DFT results

PBE gives Mg3ZnO4 (Cmmm, no. 65) an atomic volume of 10 Å³/atom.

LDA predicts that Si5GeSb8 (Pm) (+1% uniaxial strain along [100]) (remark: doubtful) has a N(E) within ~0.4 eV of E_F of 0.294 states/eV per atom.

optB88-vdW gives NiSi (Pmmn) an atomic volume of 12 Å³/atom. As measured, NiSi (Pnma) has a volume of 12.15 Å³/atom (diffraction).

optB88-vdW predicts that Ga2AlPAs2 (I-4m2, no. 119) has a lowest zone-center optical phonon frequency (negative if imaginary) of 100.8 cm⁻¹.

PBE predicts that ZrO2 (P42/nmc) (at 7.5 GPa) (remark: without LO-TO splitting) has an ω_max(Γ) of 652 cm⁻¹. As measured, ZrO2 (tetragonal, P42/nmc) at ambient pressure has a highest zone-centre phonon of 648 cm⁻¹ (powder, Raman spectroscopy).

PBE+D3(BJ) gives hcp Zn (P63/mmc) (at 4 GPa) a N(E) within ~0.2 eV of E_F of 0.174 states/eV per atom and a ⟨v_F⟩ of 14.65 10⁵ m/s.

PBEsol predicts that a sheet of SnBi2Te4 has a conduction-band effective mass of 0.10 m_e.

BLYP predicts that AgInAsCl (P3m1, no. 156) (+2% isotropic strain within the (0001) plane) has an atomic volume of 32 Å³/atom.

PET-MAD-S 1.6 (machine-learned potential) gives cubic spinel ZnIn2O4 (-2.4% [001] uniaxial strain) an atomic volume of 13 Å³/atom.

PBEsol predicts that B2NP (P3m1, no. 156) (+2% [0001] uniaxial strain) has a lowest zone-center optical phonon frequency (negative if imaginary) of 275.6 cm⁻¹.

PBE predicts that Sc2GaN3 (C2/m, no. 12) (-2% [100] uniaxial strain) has a maximum distance from Ga to its first-shell neighbors of 2.320 Å and a mean lateral strain ε_lat of 0.496 %.

GLLB-SC predicts that Cs3TaO8 (I-42m) (+3% biaxial strain in the (110) plane) has a calculated E_g of 5.9 eV.

PBEsol gives Ba2ZrTiO6 (Amm2) a conduction-band effective mass of 0.67 m_e.

PBE predicts that TaNbO5 (Pm, no. 6) has an E_form of -2.8 eV per atom.

WC gives Sr2AlNbO6 (P4/mmm) (remark: doubtful: it includes the strain energy of another functional's geometry) an E_form of -3.1 eV per atom.

LDA predicts that NaCdAsO4 (Pnma, no. 62) (remark: doubtful: it includes the strain energy of another functional's geometry) has an E_form of -1.7 eV per atom.